DFT results

* Zr3GeO8 (I-42m), -1.6% biaxial strain in the (001) plane: DFT-LDA V/N 10.4 Å3/atom; vs measured: unstrained Zr3GeO8 (I-42m): volume = 10.91 Å³/atom (diffraction)
* HfSSe (No. 156): PBE+D3(BJ) (remark: doubtful) V/N 23.0 Å3/atom
* Cd2SSe (No. 115): PET-OMAD-S (machine-learned potential) V/N 26.4 Å3/atom
* Zn2In2S5, sheet, +3% biaxial strain in its plane: GGA-PBE computed band gap 0.00 eV
* wurtzite ZnO (P63mc), +1% uniaxial strain along [0001]: PBE0@PBE computed direct band gap 3.139 eV; vs measured: unstrained ZnO (P63mc): band gap = 3.34 eV
* Heusler Ru2FeSn: GGA-PBE (remark: doubtful) mean density of states in a window of roughly ±0.2 eV centred on E_F 0.560 states/eV per atom, Fermi-surface average of v_F 3.709 10⁵ m/s, degree of spin polarisation around E_F 58.35 %
* Nb2CN (No. 166), -1% biaxial strain parallel to (10-10): GGA-PBEsol V/N 10.7 Å3/atom
* W3SnS4Se4 (No. 25): PBE+D3(BJ) ΔH_f -0.47 eV atom⁻¹
* Sn2Ge2SSe3 (Pm), +1.6% biaxial strain in the (001) plane: rev-vdW-DF2 computed direct band gap 0.839 eV
* YSc2Al2N5 (R-3m): GGA-PBE effective mass of electrons 0.32 m0
* RuCo (No. 12), uniaxially strained by +2.25% along [010]: GGA-PBE magnetic moment 0.53 Bohr magnetons per atom
* AgIn (No. 123), +3% biaxial strain parallel to (110): SevenNet-l3i5 (machine-learned potential) (remark: doubtful: it relaxed to a cell whose proportions differ from the given one's by over 8%) energy relative to the unstrained structure 4.108 meV atom⁻¹, mean in-plane stress (negative in compression) 1.032 GPa
* Ag2PdSn (Pm), -0.8% uniaxial strain along [100]: GGA-PBE length of lattice vector a 5.192 Å, cell parameter along the b axis 4.773 Å, cell length c 5.892 Å, density ρ 10.03 g/cc, nearest-neighbor distance averaged over all atoms 2.860 Å, shortest Ag–neighbor distance in the first coordination shell 2.879 Å
* α-MoTe2, +2% biaxial strain parallel to (0001): GW (G0W0 from LDA) computed band gap 0.90 eV; vs measured: unstrained MoTe2 (2H, P63/mmc): band gap = 0.88 eV (300 K, infrared measurement at ambient conditions)
* zinc blende ZnSe (No. 216), -3% biaxial strain parallel to (001): GGA-PBE energy relative to the unstrained structure 10.65 meV atom⁻¹, mean in-plane stress (negative in compression) -2.429 GPa
* Al3NP2 (No. 156): r²SCAN C33 252.7 GPa, C44 49.68 GPa, Poisson's ratio (Hill) 0.282, Vickers hardness (empirical model) 8.314 GPa, longitudinal sound speed in the polycrystalline material 8.385 km s⁻¹, aggregate shear-wave velocity V_S 4.622 km s⁻¹